Calculated properties

band alignment in G0W0 (on r2SCAN's bands) run on α-germanium monosulfide, (100) surface plane finished: IP (G0W0) = 5.58 eV, electron affinity χ of the lowest-energy surface from G_0W_0 = 3.72 eV [observed: GeS (Pnma): electron affinity 4.11 eV (photoemission ionisation energy minus band gap); GeS (orthorhombic (GeS-type, Pnma)): ionisation energy 5.7 eV (photoemission)]
band alignment in G0W0 (on r2SCAN's bands) run on Tl2AlTeI3 (P21), (10-1) surface finished: IP (G0W0) = 5.72 eV, electron affinity χ of the lowest-energy surface from G_0W_0 = 3.01 eV
band alignment in G0W0 (on r2SCAN's bands) run on ilmenite cadmium metastannate (R-3), (0001) surface plane finished: IP (G0W0) = 7.61 eV, electron affinity χ of the lowest-energy surface from G_0W_0 = 4.48 eV
G0W0@r2SCAN, with the vacuum from r2SCAN run on rhombohedral ScOCl (scandium oxychloride) (R-3m), (0001) surface plane finished: IP (G0W0) = 9.53 eV, G0W0 electron affinity = 3.36 eV
band alignment in G0W0 (on r2SCAN's bands) run on hexagonal CsAs4O6Br (P6/mmm), (0001) surface plane finished: IP (G0W0) = 7.80 eV, electron affinity χ of the lowest-energy surface from G_0W_0 = 2.58 eV
band alignment in G0W0 (on r2SCAN's bands) run on NbIO6 (R-3), (11-20) surface finished: IP (G0W0) = 9.37 eV, electron affinity χ of the lowest-energy surface from G_0W_0 = 6.01 eV
band alignment in G0W0 (on r2SCAN's bands) run on rhombohedral Na2PbCl6 (sodium hexachloroplumbate) (R-3), (0001) surface plane finished: IP (G0W0) = 9.84 eV, electron affinity χ of the lowest-energy surface from G_0W_0 = 5.80 eV
band alignment in G0W0 (on r2SCAN's bands) run on trigonal SnInF3 (P-3), (0001) surface plane, against: Si finished: IP (G0W0) = 6.73 eV, G0W0 electron affinity = 2.43 eV, ΔE_c relative to Si (G₀W₀, lowest-energy surface) = 2.19 eV, G₀W₀ hole barrier Φ_h from Si at the lowest-energy surface = 0.79 eV, lower of the G0W0 electron and hole injection barriers from silicon = 0.79 eV
G0W0@r2SCAN, with the vacuum from r2SCAN run on tetragonal TiGaLiS4 (I-4), (100) surface plane finished: IP (G0W0) = 8.21 eV, G0W0 electron affinity = 5.35 eV
band alignment in G0W0 (on r2SCAN's bands) run on tetragonal SnF4 (tin(IV) fluoride) (I4/mmm), (001) surface plane finished: IP (G0W0) = 13.81 eV, electron affinity χ of the lowest-energy surface from G_0W_0 = 6.12 eV
band alignment in G0W0 (on r2SCAN's bands) run on Ag2ZnTiO4 (C2/m), (111) surface finished: IP (G0W0) = 6.25 eV, electron affinity χ of the lowest-energy surface from G_0W_0 = 3.85 eV
band alignment in G0W0 (on r2SCAN's bands) run on ZrSiO4 (I41/amd), (100) surface finished: IP (G0W0) = 9.59 eV